First-principles data

compound & symmetry & system & experiment & theory & mean atomic volume [Å^3/atom] \\
\hline
Y2Sc2GaN5 & R3m & - & - & SevenNet-l3i5 (machine-learned potential) & 12.5 \\
tetragonal Fe-Co-Ni compound FeCoNi & I4mm & -2% biaxial strain in the (100) plane & - & EAM (force field) & 11.0 \\
hexagonal lithium bromide (LiBr) & P6$_3$/mmc & -3% biaxial strain in the (10-10) plane & unstrained LiBr (Fm-3m): volume = 20.81 Å³/atom (diffraction) & DFT-PBE & 20.0 \\
monoclinic lithium lead oxide (Li$_2$PbO$_2$) & C2/c & - & - & SCAN & 14.2 \\